Computed values

r²SCAN run on (103)-oriented tetragonal GdRu₄Sb₂Sn₄ surface (I4̄2m, No. 121) finished: surface energy γ = 1.4 J/m^2
r²SCAN run on Sm2PbO (P4/nmm), (001) surface finished: WF = 3.6 eV
r²SCAN run on Sc2SbP (P63/mmc) finished: rigidity modulus = 51 GPa, modulus of elasticity in tension = 128 GPa
r²SCAN run on cubic Co₄GeMn₃ (Im3̄m, No. 229) finished: average volume per atom = 12 Å^3/atom
a learned potential, on slabs that it relaxed and DFT didn't run on tetragonal Ga₆LaPd (P4/mmm, No. 123) finished: area-weighted surface energy of the Wulff shape (MLIP-relaxed slabs, no DFT relaxation) = 1.14 J/m^2, area fraction of the dominant facet family in the Wulff shape (MLIP-relaxed slabs, no DFT relaxation) = 43 %, flatness of the Wulff polyhedron based on surface slabs relaxed only with a machine-learned force field = 1.01, equilibrium crystal shape (ECS) elongation from MLFF-relaxed slabs without DFT relaxation = 1, Wulff shape sphericity (MLIP-relaxed slabs, no DFT relaxation) = 0.95
r²SCAN run on monoclinic MoN₃Y (C2/c, No. 15) finished: rigidity modulus = 43 GPa, modulus of elasticity in tension = 105 GPa
DD-RSH-CAM with spin-orbit coupling run on rhombohedral BS₂Tl (R3̄m, No. 166) finished: calculated VBM–CBM gap = 2.5 eV
r²SCAN run on Mo3S4 (R-3), neutral S vacancy finished: net magnetic moment of the vacancy supercell relative to the pristine supercell = 0.00 μB
r²SCAN run on (001)-oriented tetragonal Nb₂O₇Sr₃ surface (I4/mmm, No. 139) (remark: on (001), next to O and Sr) finished: H₂ dissociation barrier relative to the adsorbed molecule at the r2SCAN level = 0.15 eV, H₂ dissociation barrier starting from the gas-phase molecule at the r2SCAN level = 0.007 eV, DFT-r2SCAN energy of side-by-side H₂ dissociation products = -0.07 eV, r2SCAN transition-state energy for H₂ dissociation = 0.01 eV
r2SCAN with spin-orbit coupling run on BiInTe2 (R-3m) finished: E_inv (r2SCAN, negative for inverted bands) = 0.59 eV
r²SCAN run on W5Si3 (I4/mcm) finished: calculated VBM–CBM gap = 0.0 eV; vs experiment: band gap 0 eV (a metal, no gap)
r2SCAN+rVV10 run on Na2CeCu2Te4 (C2/m) finished: bulk modulus K = 30 GPa